## Pt3ZnPbSb (Cm, #8)
SevenNet-l3i5 (machine-learned potential) results
volume: 20.4 Å³/atom

## C5H5NO (P4_12_12, #92), at 4 GPa
rVV10 results
volume: 7.7 Å³/atom
expt.: C5H5NO (P41212) at ambient pressure: volume = 8.73 Å³/atom (295 K, diffraction)